Simulation summary

- Be4AlPS4 [No. 82]: r2SCAN cell volume per atom 15.7 Å³/atom
- Mn2O(OH)3 [No. 12]: r2SCAN+U+rVV10 cell volume per atom 8.6 Å³/atom
- Nd2Zn4Sb2As3 [No. 166]: r2SCAN cell volume per atom 24.6 Å³/atom
- Cs2GaH4I [P21/m]: r2SCAN cell volume per atom 26.0 Å³/atom
- LiMo4O8 [P2]: r2SCAN+U cell volume per atom 11.0 Å³/atom
- ErIr3B2 [No. 191]: r2SCAN cell volume per atom 13.2 Å³/atom; vs lab value: ErIr3B2 (C2/m): volume = 13.11 Å³/atom (diffraction)
- OsIrB2 [No. 44]: r2SCAN cell volume per atom 10.5 Å³/atom
- Na2In3Pb [No. 166]: r2SCAN cell volume per atom 28.7 Å³/atom